Simulation summary

EuMnO3 (space group Pnma) | hybrid DFT (HSE06) | K0: 156 GPa [experimental value: bulk modulus = 185 GPa (orthorhombic distorted perovskite, powder, 298 K, Birch-Murnaghan fit, synchrotron high-pressure XRD)]
B1 ytterbium arsenide | DFT (PBEsol) | K0: 65 GPa [experimental value: bulk modulus = 85 GPa (295 K, synchrotron powder X-ray diffraction under pressure)]
wolframite-type magnesium tungstate | BEEF-vdW, under hydrostatic pressure | K0: 129 GPa [experimental value: bulk modulus = 160 GPa (wolframite, powder, high-pressure x-ray diffraction)]
bcc molybdenum | DFT (PBE) | K0: 262 GPa [experimental value: bulk modulus = 262.6 GPa (bcc, 298 K)]
dimorphite (As4S3) (space group Pnma) | rVV10 | K0: 14 GPa [experimental value: bulk modulus = 17 GPa (dimorphite, isothermal, static compression)]
zircon-type erbium orthovanadate | vdW-DF2 | K0: 129 GPa [experimental value: bulk modulus = 134 GPa (single crystal, single-crystal XRD in helium)]
hcp zinc | revPBE | K0: 60 GPa [experimental value: bulk modulus = 69.4 GPa (hcp, polycrystal, 293 K)]
gray arsenic (space group R-3m, No. 166) | vdW-DF2, Reuss's bound, as under hydrostatic pressure (remark: it relaxed far from the starting structure) | K0: 10 GPa [experimental value: bulk modulus = 59 GPa]
NiO (space group Fm-3m) | BLYP | K0: 174 GPa [experimental value: bulk modulus = 199 GPa (bunsenite, isothermal, XRD compression)]
pyrochlore lanthanum zirconate | rVV10 | K0: 158 GPa [experimental value: bulk modulus = 168 GPa (powder, synchrotron XRD in a diamond anvil cell)]
mullite-type Bi2Ga4O9 | B3LYP | K0: 95 GPa [experimental value: bulk modulus = 102 GPa (synchrotron powder XRD in diamond anvil cell)]
CeOs4P12 (space group Im-3) | rVV10 | K0: 160 GPa [experimental value: bulk modulus = 150 GPa (filled skutterudite, LaFe4P12 type, x-ray diffraction)]
1T-titanium diselenide (space group P-3m1, No. 164) | r2SCAN+rVV10 | K0: 37 GPa
alpha-nickel(II) sulfide (space group P63/mmc, No. 194) | AM05 | K0: 158 GPa [experimental value: bulk modulus = 156 GPa (NiAs type, isothermal, powder XRD)]
B1 lanthanum monosulfide | r2SCAN+rVV10, Reuss's bound at 300 K | K0: 84 GPa [experimental value: bulk modulus = 83 GPa (fcc)]
gadolinium iron borate (space group R32, No. 155) | BEEF-vdW, Reuss's bound, as under hydrostatic pressure | K0: 143 GPa
C2GeTi3 (space group P63/mmc, No. 194) | MS2 | K0: 191 GPa [experimental value: bulk modulus = 179 GPa (anvil cell compression)]
3C-gallium phosphide | BLYP | K0: 65 GPa [experimental value: bulk modulus = 89.3 GPa]
orthorhombic perovskite lanthanum gallate | DFT (PBE) | K0: 155 GPa [experimental value: bulk modulus = 165 GPa (second-order Birch-Murnaghan fit to published V-P data)]
phenacite (beryllium silicate) | LAK | K0: 190 GPa [experimental value: bulk modulus = 208.6 GPa (phenakite, 298 K)]
reedmergnerite (BNaO8Si3) | SCAN, Reuss's bound, as under hydrostatic pressure | K0: 71 GPa [experimental value: bulk modulus = 69 GPa (reedmergnerite, single crystal, high-pressure X-ray diffraction)]
BaV6O11 (space group P63/mmc) | DFT (PBEsol) | K0: 198 GPa
spinel zinc thiochromite (space group Fd-3m, No. 227) | optB88-vdW | K0: 89 GPa [experimental value: bulk modulus = 96 GPa (300 K, synchrotron powder XRD in a diamond anvil cell with helium)]
CaB6 (space group Pm-3m) | r2SCAN+D4 | K0: 157 GPa [experimental value: bulk modulus = 170 GPa (powder, synchrotron XRD in a diamond anvil cell at room temperature)]